r²SCAN predicts that carbon replacing silicon complexed with carbon replacing silicon (CSi–CSi) in β-trisilicon tetranitride (P6_3/m) (charge -2, Cs symmetry, local vibrational mode: the 3rd highest of 3 found about its light atoms, in a phonon gap) (remark: its lab check passed, but had no case like this; further local modes may be missing; may lie within the host's longitudinal optical band) has a ¹²C→¹³C isotope shift of the harmonic frequency with both defect C atoms substituted of -6.6 1/cm.

rev-vdW-DF2 gives Pt_4 on clean monoclinic HfO2(-111) (lowest-energy structure found, unreacted with the surface) (remark: the same calculation in r2SCAN+rVV10 missed its lab check; rests on an intact structure that is metastable against reacting with the surface) an energy per atom to break the cluster up completely into isolated adatoms on the surface of 1.24 eV and an E_(N−1) + E_1 − E_N (adsorbed clusters and isolated adatom) of 1.74 eV.

HSE06-D3(BJ)//r2SCAN+rVV10 predicts that the reaction Si-H* + SiMe3(NMe2) → Si-NMe2* + SiHMe3 (SiMe3(NMe2) = (dimethylamino)trimethylsilane) on Si0.5Ge0.5(100)-(2×1):H (1 H per dimer atom) (surface cell area 1.22 nm²) (remark: r2SCAN+rVV10 missed its lab check on barriers; one random arrangement of the alloy) has an energy barrier with respect to the adsorbed state of 1.25 eV and a transition-state energy referenced to the reactants at infinite separation of 0.66 eV.

DFT-LDA predicts that rutile TiO2 with 2 Ti replaced by Gd and 1 oxygen vacancy in a supercell of 12 formula units (most stable configuration found, fully relaxed cell, P1 symmetry, parent rutile axes a ≤ b, monodomain response at 0 K and fixed strain) (remark: the same calculation in r2SCAN+rVV10 missed its lab check; the rutile cell is partly reconstructed; the rutile cell can't hold a distortion that may lower it; seems to include a switch that may be irreversible; the cell is polar, so this may be a frozen ferroelectric's response; undoped rutile TiO2 comes out much too soft) has a dielectric constant along c between fields of ±1 MV/cm of 123, an electric polarisation induced by a 1 MV/cm field in the less polarisable sense of the c axis of 6.76 μC/cm2, an energy storage density at 1 MV/cm in the stiffer direction along the c axis of 3.06 J/cm³, a change in c-axis polarization on applying 1 MV/cm along c with the softer polarity of 14.80 μC/cm2 and a stored energy density at 1 MV/cm along c (softer field polarity) of 6.31 J/cm³.

r²SCAN predicts that LaNi2Al3 (Cmcm) (a > b > c setting) has a unit-cell edge length a of 10.215 Å, a b-axis length of 7.766 Å and a c lattice constant of 5.100 Å. Experiment gives LaNi2Al3 (Cmcm) a = 10.173, b = 7.834, c = 5.137 Å (diffraction, on the paper's own axes).

r2SCAN-D4//ωB97X-D3(BJ) gives electron ionization of gaseous Ta(CF3)Cl4 with neutral loss of TaCl4 to leave CF3⁺ and 2 free electrons (remark: not checked against measurements) a 0 K thermochemical limit for the reaction of 11.23 eV.

RPBE predicts that a single Co adatom on Al-substituted Ru(0001) (Al in 1/4 of the top layer) (remark: the same calculation in r2SCAN+rVV10 missed its lab check on metal adatoms; the added element's arrangement is assumed) has an E_b of the adatom relative to the free atom (negative = bound) of -3.503 eV.

B3LYP-D4/C-PCM with 12 explicit outer waters predicts that [In(C9H6NO)(H2O)4]²⁺ in aqueous solution (octahedral, singlet, ligand bound by 1 phenolic O and 1 ring N; ligand, in any protonation state: 8-hydroxyquinolinate) has a mean bond length from In to the ligand's phenolic O of 2.180 Å, an average In–N(ring) bond length of 2.232 Å, a d_avg(In–OH₂) of 2.202 Å, a H-bond count with outer waters (solute as donor) of 8 and a number of hydrogen bonds donated to the solute by outer-shell water molecules of 2.

r2SCAN+rVV10 gives the reaction [C5H7O2]* + RuCp2 → C5H5* + [C5H7O2]Ru(C5H5)* (RuCp2 = bis(cyclopentadienyl)ruthenium) at a full inhibitor layer of acetylacetone (enol) (bound by Hacac → C5H7O2* + ½ H2; 3.4 per nm²), less one molecule per cell, on bare TiN(100) slab (surface cell area 1.78 nm²) (remark: not checked against measurements; from a constrained structure, not a true saddle) a transition-state energy referenced to the reactants at infinite separation of 4.53 eV and an energy barrier with respect to the adsorbed state of 5.10 eV.

transition-state theory on r2SCAN-D4//PBE0-D3(BJ) predicts that the gas-phase reaction GaEt3 + HF → GaEt2F + C2H6 (remark: not checked against measurements; the barrier from the reactants' complex may be much higher) has a log10(k′/s⁻¹), with k′ the pseudo-first-order rate constant at 100 Pa co-reactant and 200 °C of 3.6, a log10(k′/s⁻¹), with k′ the pseudo-first-order rate constant at 100 Pa co-reactant and 300 °C of 3.5 and a log10(k′/s⁻¹), with k′ the pseudo-first-order rate constant at 100 Pa co-reactant and 400 °C of 3.5.

r2SCAN-D4//rev-vdW-DF2 gives solid Ni(C7H14NS2)2 (C7H14NS2 has SMILES CCCN(CCC)C(=S)[S-]) (P-1 molecular crystal, primitive cell of 2 formula units, disorder represented by an ordered model) (remark: the same calculation in rev-vdW-DF2 missed its lab check on differences between like compounds) a magnitude of the static lattice energy (vibrations neglected) of 167.3 kJ mol⁻¹, a ΔH_subl at T = 298 K of 164.0 kJ mol⁻¹ and a D4 dispersion correction to the static sublimation energy of 102.6 kJ mol⁻¹.

CCSD(T)//ωB97X-D3(BJ) predicts that the gas-phase dissociative ionization e⁻ + Hmmp → CH3OCHC(CH3)2OH⁺ + H + 2 e⁻ (parent molecule: 1-methoxy-2-methyl-2-propanol) has a 0 K thermochemical limit for the reaction of 10.43 eV.

r2SCAN+rVV10 gives Be-doped Al0.75Sc0.25N in the planar-constrained layered hexagonal phase (6.25% cation substitution, compensating vacancies at 2.08% of N sites) (stress-free, Al33Sc12Be3N47 SQS supercell, one configuration) (remark: not checked against measurements) a cell parameter a of 3.389 Å and a c-axis lattice constant of 4.233 Å.

scalar-relativistic r2SCAN gives an isolated system of one neutral indium atom and one neutral hafnium atom (spin treatment: unrestricted, state: lowest found) (remark: spin-contaminated, so the true ground state's may differ) a N_α − N_β at R = 2 Å of 1, a N_α − N_β at R = 2.2 Å of 1, a N_α − N_β at R = 2.4 Å of 3 and a N_α − N_β at R = 2.6 Å of 3.

LAK on r2SCAN geometries gives a Ga atom (bonded to 4 O; 3.62 Å from the defect) at an O vacancy holding two H (charge +2; as one H on metal and a hydroxyl; the missing O was bonded to 3 Ga; nearest metals Ga at 1.6 Å, Ga at 2.0 Å, Ga at 2.3 Å, Zn at 3.1 Å and Ga at 3.2 Å) in amorphous Ga-Zn-O with Ga:Zn = 2:1 (remark: such values missed their lab check; a learned potential made the glass) a C_Q(⁷¹Ga) of -10.2 MHz.

RPBE gives H segregant at the Ta-terminated Mo(110)/WC-type TaN(0001) coincidence interface (solute coverage 1 atom per 1.05 nm², 15:14 coincidence cell, 0.4° rotation, TaN strained 1.4% and -0.7%) (remark: the same calculation in r2SCAN missed its lab check; an idealized interface, with no sites tried inside the TaN) a change in ideal work of separation per segregant atom, Rice-Wang thermodynamic model, segregant on the TaN fracture surface (negative if embrittling) of -1.20 eV.

DD-RSH-CAM gives silver replacing zirconium (AgZr) in ferroelectric orthorhombic zirconium(IV) oxide a ZPL position for electron capture by a center of charge -2 of 3.36 eV, a reorganization energy for electron capture by the q = -2 defect of 1.18 eV, an average phonon energy for electron capture in charge state -2 of 66 meV, a lower-bound Huang-Rhys factor for capture of an electron by the defect with charge -2 of 17.8, a classical energy barrier to non-radiative electron capture by the defect in charge state -2 of 1.00 eV and an E_em (radiative e⁻ capture, initial charge -2) of 2.18 eV.

scalar-relativistic ωB97M-V gives an isolated pair of neutral Nb and Hf atoms (lowest electronic state found, relative to the separate atoms) (remark: not checked against measurements) an E_int at R = 0.8 Å of 587.2 eV, an E_int at R = 0.9 Å of 352.3 eV and an E_int at R = 1 Å of 212.8 eV.

rev-vdW-DF2 predicts that Al(CH3)3 adsorbed on the Al/Rh-terminated RhAl(110) surface (remark: this method missed its lab check) has a ΔE_ads (negative for stable adsorption) of -1.47 eV and an E_form (ref. Al(s), CH4(g), H2(g)) of 0.54 eV.

TASK predicts that interstitial oxygen near the interface between amorphous HfO2 and the underlying amorphous InGaZnO4 (1.8 Å into the amorphous HfO2 from interface 1, bonded to 3 Hf at charge +2, bonded to 1 Ga + 2 Hf + 1 In at charge -2) (remark: one site in one model; shallow levels aren't counted; a charge that is stable in HSE06 wasn't tried in r2SCAN; the defect moves or rebonds away from this site; its depth differs with its charge) has a most stable defect charge state with the Fermi energy at the amorphous InGaZnO4 valence-band edge of 2 e and a q(E_F = E_CBM), a-InGaZnO4 of -2 e.

r²SCAN gives N on O's site in amorphous Ga2O3 (charge -1, as a nitride ion, with N bonded to Ga at 1.81 Å, Ga at 1.82 Å, Ga at 1.88 Å) (remark: a learned potential made the glass) an ω_max of the defect (harmonic, host fixed) of 822 1/cm and a Bader partial charge on that nitrogen of -1.64 e.

r2SCAN+rVV10//rev-vdW-DF2 gives adsorbed SiBr on Mo(110) with preadsorbed Si at 14.3 atoms/nm² (supercell area of 1.12 nm²) (remark: the same calculation in rev-vdW-DF2 missed its lab check on clean surfaces) a formation energy taking SiH4(g), HBr(g) and H2(g) as reference states of -1.34 eV and an adsorption energy penalty vs. the clean surface (positive = weaker binding) of 1.31 eV.

ωB97X-D3(BJ) gives gaseous AlH(AsH3)⁺ (doublet, cation of: (arsine)hydridoaluminium) an Al Hirshfeld charge of 0.59 e, a Hirshfeld partial charge on the terminal hydrogen bound to the central aluminum of -0.09 e, a Hirshfeld charge on the arsine ligand of 0.51 e, a Hirshfeld spin population ρ_spin(Al) of 0.78, a Hirshfeld spin density on the terminal H of the central Al atom of 0.11 and a Hirshfeld spin population on the arsine ligand of 0.11.

PW6B95-D3(BJ)//ωB97X-D3(BJ) gives the association complex formed by SnCl2 and AlH3 in the gas phase before they exchange ligands to yield SnHCl and AlH2Cl (total electron spin 0) (remark: not checked against measurements) an enthalpy relative to the separated reactants at 298 K of -21.6 kJ mol⁻¹.